Calculated properties

Q: What does r2SCAN+SOC give for monoclinic BaCu₄P₂ in C2/m?
A: The mean density of states in a window of roughly ±0.2 eV centred on EF is 0.356 states/eV per atom.

Q: What does DFT-r2SCAN give for the (11-20) surface of Y3PdAg2 in P-3m1 (7.5 Å film)?
A: The mean density of states in a window of roughly ±0.2 eV centred on EF is 0.846 states/eV per atom.

Task: estimate the r2SCAN+SOC result for monoclinic Pd₃Ta in P2₁/m (remark: doubtful: it includes the strain energy of another functional's geometry).
Answer: E_f -0.48 eV atom⁻¹
In the lab, Pd3Ta (I4/mmm) shows a formation enthalpy of -144.4 kJ/mol (direct synthesis calorimetry at 1473 K).

Task: estimate the DFT-PBEsol result for the orthorhombic CuFe₂Pd₆(001) surface in Fmmm (11.6 Å thick layer).
Answer: calculated energy gap 0.00 eV

Q: What does r2SCAN+SOC give for Sn_Al in tetragonal AlIn₂Zr₃ in P4/mmm (1 of 4 replaced)?
A: The mean density of states in a window of roughly ±0.4 eV centred on EF is 0.601 states/eV per atom.

Q: What does DFT-PBEsol give for a (110) film of Ti2CO (about 8 Å thick)?
A: The E_vac − EF is 3.21 eV.

Q: What does DFT-PBEsol give for the rhombohedral PSr₂(112̄0) surface in R3̄m (8.9 Å thick layer)?
A: The calculated energy gap is 0.00 eV.

Task: estimate the DFT-HSE06 result for the monoclinic Hf₂N₃Ti₂(001) surface in C2/m (15.2 Å thick layer).
Answer: mean density of states in a window of roughly ±0.2 eV centred on EF 0.364 states/eV per atom

Task: estimate the optB88-vdW result for Zr_Y in orthorhombic AlAu₃Ga₄Y₂ in C222 (1 of 6 replaced).
Answer: mean density of states in a window of roughly ±0.4 eV centred on EF 0.367 states/eV per atom

Task: estimate the DFT-HSE06 result for CaAgCu4 in I-4m2.
Answer: bulk elastic modulus 80 GPa

Task: estimate the DFT (LDA) result for the trigonal Fe₃La₂(101̄0) surface in P3̄m1 (10.5 Å thick layer).
Answer: E_vac − EF 3.31 eV

Q: What does GAM give for the (112̄0) surface of hexagonal trinickel carbide (Ni₃C) in P6₃22 (11.3 Å thick layer)?
A: The E_vac − EF is 4.38 eV.

Q: What does PET-OMat-S (machine-learned potential) give for the (100) surface of TaRuRhGe in I-4m2 (6.0 Å film)?
A: The surface energy is 2.11 J m⁻².

Q: What does DFT (LDA) give for V_Cs⁰ in cubic Br₆Cs₂Ta in Fm3̄m (36 atoms/cell)?
A: The mean density of states in a window of roughly ±0.4 eV centred on EF is 0.779 states/eV per atom.

Task: estimate the DFT-HSE06 result for a neutral Co vacancy in Co3Cu3S8 in R-3m (28-atom cell, from the pure elements) (remark: doubtful: it includes the strain energy of another functional's geometry).
Answer: E_f 3.30 eV

Q: What does DFT (LDA) give for Sb substituting for S (next to 1 Cu and 1 S) in CsCuS4 in P212121 (1 in 32)?
A: The calculated largest eigenvalue gap in the neighborhood of the Fermi level is 0.810 eV and the calculated highest occupied to lowest unoccupied eigenvalue gap is 0.286 eV.